We ran r2SCAN+rVV10 on Rb2Tl2BaV2O8 (R-3m) and found that its heat of formation is -2.35 eV/atom.

When AgBiCu$_{2}$Te$_{4}$ (silver bismuth copper telluride) (I-42m, tetragonal) is calculated with DFT-r2SCAN, the heat of formation is -0.08 eV/atom.

When KScW2O8 (P-3m1) is calculated with DFT-r2SCAN, the heat of formation is -2.69 eV/atom.

We ran DFT-r2SCAN on AlZn$_{4}$PS$_{4}$ (Imm2, orthorhombic) and found that its heat of formation is -0.93 eV/atom.

When GaAlCl$_{4}$ (gallium(I) tetrachloroaluminate) (P4/n, tetragonal) is calculated with r2SCAN+D4, the heat of formation is -1.49 eV/atom.

We ran DFT-r2SCAN on NbBeAs (niobium beryllium arsenide) (P4/nmm, tetragonal) and found that its heat of formation is -0.03 eV/atom.

When stannite copper cadmium germanium sulfide is calculated with DFT-r2SCAN, the heat of formation is -0.53 eV/atom.

We ran DFT-r2SCAN on LiGe2As3 (Imm2) and found that its heat of formation is -0.20 eV/atom.

We ran DFT-r2SCAN on Ti$_{3}$InB$_{4}$ (titanium indium boride) (R-3m, rhombohedral) and found that its heat of formation is -0.89 eV/atom.

We ran DFT-r2SCAN on BiPO4 (Cm) and found that its heat of formation is -2.07 eV/atom. Measurements on BiPO4 (monoclinic, P21/c) find a formation enthalpy of -2.026 eV/atom.

When AuSiAs (Pca2$_{1}$, orthorhombic) is calculated with DFT-r2SCAN, the heat of formation is -0.02 eV/atom.

We ran r2SCAN+rVV10 on RbHSe (rubidium hydrogen selenide) (Pmc2$_{1}$, orthorhombic) and found that its heat of formation is -0.84 eV/atom.

When PdBr2 (P21/c) is calculated with rev-vdW-DF2, the heat of formation is -0.32 eV/atom. Measurements on it find a formation enthalpy of -104.2 kJ/mol (298 K).

We ran r2SCAN+rVV10 on Cu$_{3}$RbBr$_{2}$Cl$_{2}$ (C2, monoclinic) and found that its heat of formation is -0.86 eV/atom.

We ran DFT-HSE06 on PON (phosphorus oxynitride) (Pnma, orthorhombic) and found that its heat of formation is -1.18 eV/atom. When PON (alloy, I-42d) is measured, the formation enthalpy is -1.284 eV/atom (298 K, high-temperature solution calorimetry in sodium molybdate melt).

We ran DFT-PBE on Sr2YbPt2 (P-3m1) and found that its heat of formation is -0.76 eV/atom.